When Zr2Co2PSb [R3m] is calculated with PET-OMat-S (machine-learned potential), the mean atomic volume is 17.1 Å3/atom.

We ran PBE+U on Cs2RbCoO3 [P2_13] and found that its net spin moment is 0.57 μB/atom.

When In2Ga3AlN6 [Cm] (-3% isotropic strain within the (001) plane) is calculated with SevenNet-l3i5 (machine-learned potential), the mean atomic volume is 12.5 Å3/atom.

We ran PBEsol+D3 on Cu3Pb [P-6m2] (remark: doubtful: it includes the strain energy of another functional's geometry) and found that its E_f is 0.40 eV/atom.

When In6P5As [Cm] is calculated with DFT-r2SCAN, the CBM effective mass is 0.06 m0.

When TaVS5 [P2/m] (under 4 GPa pressure) is calculated with PET-OMAD-S (machine-learned potential), the mean atomic volume is 18.3 Å3/atom.

We ran DFT-PBEsol on KNaF2 [R-3m] ([11-20], [0001] shear strain component = +4.5%) and found that its lowest Γ-point phonon frequency excluding acoustic modes (imaginary reported as negative) is 123.8 cm^-1 and its one-third of the trace of the high-frequency dielectric tensor is 1.987.

We ran Stillinger-Weber (force field) on Cd2Zn2S3Se [P3m1] (-3% isotropic strain within the (0001) plane) and found that its E(ε) − E(0) is 18.46 meV atom⁻¹ and its avg. in-plane stress (+ = tension) is -4.368 GPa.

We ran r2SCAN+D3(BJ) on VOCl [Pmmn] (+0.75% isotropic strain within the (001) plane) (remark: without LO-TO splitting) and found that its top zone-centre optical mode is 569 cm^-1.

When Li2TiMoO6 [P4/mmm] (at 5 GPa) is calculated with DFT-r2SCAN (remark: doubtful), the density of states within about 0.2 eV of the Fermi energy is 0.042 states/eV per atom.

When a sheet of MoSSe is calculated with DFT-r2SCAN (remark: doubtful), the IP is 6.17 eV.

When InGaAl2N4 [Pm] (-0.75% uniaxial deformation along [100]) is calculated with PET-OMAD-S+D3(BJ) (machine-learned potential), the mean atomic volume is 11.6 Å3/atom.

When a sheet of PtZrTiS6 is calculated with DFT-PBEsol, the CBM effective mass is 1.40 m0.

When a 2D sheet of Hf2SSe2Te (biaxial in-plane strain ε = +1.6%) is calculated with MACE-MPA-0 (machine-learned potential), the E(ε) − E(0) is 4.454 meV atom⁻¹ and the mean in-plane stress (σ_xx + σ_yy)/2 (negative in compression) is 1.034 N/m.

We ran DFT-r2SCAN on W3Mo [Pm-3m] and found that its mean atomic volume is 16.2 Å3/atom.

When Hf2Cd [I4/mmm] is calculated with DFT-PBE (remark: without LO-TO splitting), the top zone-centre optical mode is 145 cm^-1.

We ran PET-OMat-S (machine-learned potential) on CoNi2Cu2 [R-3m] (-1% isotropic strain within the (0001) plane) and found that its mean atomic volume is 11.0 Å3/atom.

When TiTaNbC3 [P-3m1] (P-3m1 order with 33% unlike pairs) is calculated with DFT-PBE (remark: doubtful: it includes the strain energy of another functional's geometry), the ΔE relative to the P3m1 configuration is 0.340 meV atom⁻¹.

When LaPd2Si2 [I4/mmm] (in the LaMn2Si2 lattice) is calculated with DFT-PBEsol, the calculated bandgap is 0.00 eV. Measurements on unstrained LaPd2Si2 (I4/mmm) find a band gap of 0 eV (a metal, no gap).

When Al3PAs2 [Imm2] is calculated with PBEsol+SOC, the hole effective mass m_h* harmonically averaged over directions is 0.269 m0.

We ran HSE06@PBE on a 2D sheet of Ge2SSe (biaxial in-plane strain ε = +1%) and found that its E_vac − E_CBM is 3.11 eV.

When InAlN2 [R3m] (+1.6% uniaxial deformation along [0001]) is calculated with PBE+D3, the hole effective mass m_h* harmonically averaged over directions is 0.267 m0, the E(ε) − E(0) is 3.111 meV atom⁻¹ and the uniaxial stress (tension positive) is 4.756 GPa.

We ran MACE-MPA-0 (machine-learned potential) on CoCu3Al3 [R3m] (+2.4% biaxial (0001) strain at constant perpendicular cell length) and found that its E(ε) − E(0) is 10.55 meV atom⁻¹ and its avg. in-plane stress (+ = tension) is 5.067 GPa.

When MoCoSi4 [R-3m] is calculated with MACE-MPA-0 (machine-learned potential), the lowest Γ-point phonon frequency excluding acoustic modes (imaginary reported as negative) is 101.3 cm^-1.